crystal; symmetry; case; method; result; observed
BaMgTa2O6; Fm-3m; wavelength: 633, thickness: 200; PBEsol; "a* (redness/greenness) 18; CIELAB b* 104.0; CIELAB chroma 106.0; fraction of incident solar radiation absorbed by a flat surface 31 %; luminous transmittance in daylight (200 nm film) 9 %; spectral width of the hyperbolic region 0.00 eV"; -
LaPt2Zn2; I4/mmm; -; PBEsol; atomic volume 18.9 Å3/atom; -
monoclinic MgZrTa2O8; C2/c; -; PBEsol; net spin moment 0.00 μ_B/atom; -
orthorhombic RbCdZrF7; Cmcm; -; HSE06; calculated smallest direct band-gap energy E_g,dir 7.55 eV; -
Tc5ZnGa3Si6; Cc; -; r²SCAN; atomic volume 13.3 Å3/atom; -
alpha-silver metavanadate; -; -; r²SCAN; atomic volume 14.4 Å3/atom; volume = 14.08 Å³/atom (diffraction)
frankdicksonite (barium fluoride); -; -; G0W0@r²SCAN (with r²SCAN's spin-orbit coupling added); "minimum vertical band gap from one-shot GW with spin-orbit coupling 10.59 eV; calculated minimum direct gap minus fundamental gap from G0W0 with spin-orbit coupling 0.10 eV"; -
orthorhombic LiAgO2; Pnma; -; r²SCAN; net spin moment 0.00 μ_B/atom; -
cubic NaTl2Bi; Fm-3m; -; r²SCAN; atomic volume 30.4 Å3/atom; -
orthorhombic LaYIr2H4; Amm2; -; r²SCAN; "lowest optical phonon frequency 92 cm⁻¹; maximum phonon frequency ω_max at the Gamma point (no NAC) 1815 cm⁻¹; in-phase vibration frequency of H and its periodic replicas 1238 cm⁻¹"; -
tetragonal Th2IrC2; I4/mmm; -; r²SCAN, from the optical spectrum; intraband plasma frequency 3.63 eV; -
trigonal KSnC3Sb; P-3m1; -; r²SCAN; electrical resistivity at 300 K 15.6 micro-ohm cm; -
rhombohedral cesium bromodiiodide; R3m; -; at 0 K, r²SCAN+rVV10; "largest linear electro-optic coefficient at constant strain 6.58 pm/V; clamped n³r along the optimal direction 53.2 pm/V; largest clamped electro-optic figure of merit n³r/ε with ε along the field 9.28 pm/V"; -
SrCeN2; R-3m; -; r²SCAN; net spin moment 0.00 μ_B/atom; -
cubic Ba2ZnTeO6; Fm-3m; -; r²SCAN; optical dielectric constant calculated with r2SCAN 4.28; -
hexagonal Li5Ir2PdPt2; P-6m2; -; r²SCAN+rVV10; "square root of the Fermi-surface average of v_F² 6.97 10⁵ m/s; minimum directional plasma frequency 0.63 eV; product of bulk resistivity and mean free path along the least favourable axis 339.7 10⁻¹⁶ Ω m²; maximum directional plasma frequency ω_p,max 8.15 eV; plasma frequency anisotropy (ω_p,max − ω_p,min) 7.52 eV"; -